DFT results

Q: What does optB88-vdW give for LaPt4Al3 [R-3m] (+2.25% biaxial strain in the (11-20) plane)?
A: The density of states N(E) averaged over approximately E_F ± 0.2 eV is 0.275 states/eV per atom.

Q: What does r²SCAN give for triclinic Bi4MgO8 [P-1] (+2% biaxial strain in the (001) plane, other dimensions held)?
A: The lowest q = 0 optical phonon frequency ν_opt (minus sign if imaginary) is 29.71 cm-1.

Q: What does MACE-MPA-0 (machine-learned potential) give for tetragonal V2SiO5 [I41/amd] (-4.5% uniaxial strain along [001], other dimensions held) (remark: without LO-TO splitting)?
A: The highest optical phonon frequency at Γ is 949 cm-1.

Q: What does SOGGA11 give for tetragonal CaSrO2 [I41/amd]?
A: The incompressibility is 75 GPa.

Q: What does LDA (VWN) give for tetragonal NiFe2Re [P4/mmm] (at 2.5 GPa)?
A: The density of states N(E) averaged over approximately E_F ± 0.2 eV is 1.248 states/eV per atom, the average band velocity magnitude at E_F is 2.543 10⁵ m/s, the spin polarization around the Fermi energy is 13.02 % and the largest single-site spin moment (m_max) is 0.968 μB.

Q: What does rVV10 give for monoclinic Ge2TeSe4S2 [C2] (-2% uniaxial strain along [010]) (remark: without LO-TO splitting)?
A: The highest optical phonon frequency at Γ is 291 cm-1.

Task: estimate the HSE06 result for tetragonal ZnCu2Br4 [P-42m] (at 4.5 GPa).
Answer: lowest q = 0 optical phonon frequency ν_opt (minus sign if imaginary) 43.27 cm-1

Q: What does r²SCAN give for orthorhombic GaPtNiCa2 [Imm2]?
A: The density of states N(E) averaged over approximately E_F ± 0.2 eV is 0.462 states/eV per atom.

Task: estimate the r²SCAN+rVV10 result for Y3PdZn3Si2 [P-62m] (remark: doubtful: it includes the strain energy of another functional's geometry).
Answer: formation energy from the elements -0.77 eV per atom

Q: What does LDA give for tetragonal Zn2PdZr3 [P4mm]?
A: The density of states N(E) averaged over approximately E_F ± 0.2 eV is 0.731 states/eV per atom.

Q: What does PBEsol give for tetragonal PtRuCaSi2 [I-4m2]?
A: The formation energy from the elements is -0.91 eV per atom.

Q: What does PBEsol give for tetragonal GaInBaTe4 [P-42m]?
A: The lowest q = 0 optical phonon frequency ν_opt (minus sign if imaginary) is 28.32 cm-1.

Task: estimate the PET-MAD-S 1.6 (machine-learned potential) result for tetragonal Cu2BaAs2 [P4/mmm].
Answer: volume per atom 20.9 Å3/atom

Q: What does optB88-vdW give for tetragonal BaSr4S5 [I4/mmm]?
A: The theoretical VBM–CBM gap is 2.31 eV.

Task: estimate the rVV10 result for orthorhombic Zr4N4At3Br [Fmm2].
Answer: incompressibility 42 GPa

Q: What does LDA give for cubic ZnRu2V [Fm-3m] (at 10 GPa)?
A: The density of states N(E) averaged over approximately E_F ± 0.2 eV is 0.898 states/eV per atom and the average band velocity magnitude at E_F is 3.326 10⁵ m/s.

Q: What does MACE-MPA-0 (machine-learned potential) give for ZrTiMoN3 [Imm2]?
A: The volume per atom is 10.7 Å3/atom.

Task: estimate the TM result for orthorhombic ZrMoHfCN2 [Cmcm] (at 4 GPa).
Answer: density of states N(E) averaged over approximately E_F ± 0.4 eV 0.532 states/eV per atom

Task: estimate the PBEsol result for CaPtAs [P-6m2] (on the lattice of LaPtAs).
Answer: density of states N(E) averaged over approximately E_F ± 0.2 eV 0.460 states/eV per atom, average band velocity magnitude at E_F 6.052 10⁵ m/s, free-carrier plasma energy averaged over all directions 4.813 eV, ħω_p,ab 5.298 eV, Drude ħω_p (c-axis component) 3.654 eV and (ρλ)_avg over directions 14.42 10⁻¹⁶ Ω m²

Q: What does HSE06 give for monoclinic Al3InP2Sb2 [C2]?
A: The electron effective mass is 0.36 mₑ.

Q: What does HSE12 give for RhPt [Pm-3m]?
A: The density of states N(E) averaged over approximately E_F ± 0.2 eV is 0.707 states/eV per atom and the average band velocity magnitude at E_F is 7.880 10⁵ m/s.

Task: estimate the HSE06 result for monoclinic SrO4 [C2/c] (remark: doubtful).
Answer: theoretical VBM–CBM gap 0.56 eV

Task: estimate the PET-OMat-S (machine-learned potential) result for orthorhombic Sn4GePb3 [Pmm2].
Answer: volume per atom 37.5 Å3/atom

Q: What does HSE06 give for LuMo5 [P4/mmm] (-0.5% uniaxial strain along [100]) (remark: without LO-TO splitting)?
A: The highest optical phonon frequency at Γ is 279 cm-1.

Q: What does PET-OMat-S (machine-learned potential) give for tetragonal Al5ZrY4 [P4/mmm] (remark: without LO-TO splitting)?
A: The highest optical phonon frequency at Γ is 257 cm-1.

Q: What does r²SCAN give for monoclinic Ag4SiGeSe6 [Cm] (remark: without LO-TO splitting)?
A: The highest optical phonon frequency at Γ is 442 cm-1.

Task: estimate the HSE06 result for trigonal Mo4S3Se2Te3 [P3m1].
Answer: theoretical direct band gap 0.793 eV

Task: estimate the BEEF-vdW result for rhombohedral GaPd2Sr [R-3m].
Answer: formation energy from the elements -0.70 eV per atom

Q: What does rSCAN give for trigonal In2Se [P-3m1]?
A: The density of states N(E) averaged over approximately E_F ± 0.2 eV is 0.283 states/eV per atom and the average band velocity magnitude at E_F is 8.303 10⁵ m/s.

Q: What does SOGGA give for cubic SnPd2Y [Fm-3m] (at 7.5 GPa)?
A: The density of states N(E) averaged over approximately E_F ± 0.2 eV is 0.495 states/eV per atom and the average band velocity magnitude at E_F is 4.975 10⁵ m/s.

Task: estimate the r²SCAN result for rhombohedral GaN [R3m] (-0.8% biaxial strain in the (0001) plane) (remark: without LO-TO splitting).
Answer: highest optical phonon frequency at Γ 731 cm-1
Experiment gives unstrained GaN (F-43m) a highest zone-centre phonon of 552 cm⁻¹.

Task: estimate the PET-OMat-S (machine-learned potential) result for tetragonal PbLi2GeS4 [I-42m].
Answer: formation energy from the elements -0.83 eV per atom